Simulation summary

With r2SCAN meta-GGA, we obtain for LaPt4Tl (P6_3mc) a magnetic moment of 0.00 μB per atom. Calculations on monazite-type CaSeO4 (P21/c) with r2SCAN meta-GGA yield a calculated band gap of 3.20 eV. Calculations on YIrO4 (P2_1/c) with r2SCAN meta-GGA yield a gain of a spin spiral over the lowest collinear order of 0.0 meV per magnetic atom, an angle from collinear of the spiral's nearest spins that turn of 0.00 ° and a twist of the spin spiral of 0 ° per nm. Calculations on SbF3 (Cm) (no spin) with r2SCAN+rVV10 yield a formation energy of -2.50 eV per atom. In experiments on SbF3 (orthorhombic, Ama2), the formation enthalpy is -915.5 kJ/mol, or -2.372 eV/atom (298 K). Calculations on TaCoB (P-62m) with r2SCAN meta-GGA yield a largest atomic moment of 1.14 μB, a magnetisation of 0.00 T, a size of the spin polarisation at Fermi level of 0.00 % and a lead of parallel spins over the best other order of -50 meV per magnetic atom. Calculations on Sn2Ge2Sb5 (R3m) with r2SCAN+rVV10 yield a volume of 29.9 Å³ per atom. Calculations on SrY3HfN5 (P2/m) with r2SCAN meta-GGA yield a volume of 14.5 Å³ per atom. Calculations on VSe (P6_3/mmc) with HSE06+D3 yield a volume of 17.6 Å³ per atom. In experiments on it, the volume is 16.59 Å³/atom (diffraction). Calculations on LaOs3O9 (P-3c1) with HSE06 hybrid DFT yield a calculated band gap of 1.94 eV. With r2SCAN+U, we obtain for AlRuVO5 (P2/c) a density of 5.63 g/cm³, an energy above competing phases of 50 meV/atom and a states at Fermi level of 0.09 per eV per atom. With r2SCAN+U, we obtain for CrRhO3 (R3c) a magnetic moment of 0.60 μB per atom. With r2SCANh, we obtain for MgBeH4 (Cmcm) a calculated band gap of 4.23 eV.